AM05 run on HfGeTe in P4/nmm finished: cell volume per atom = 20.9 Å³ per atom [lab value: volume = 21.22 Å³/atom (diffraction)]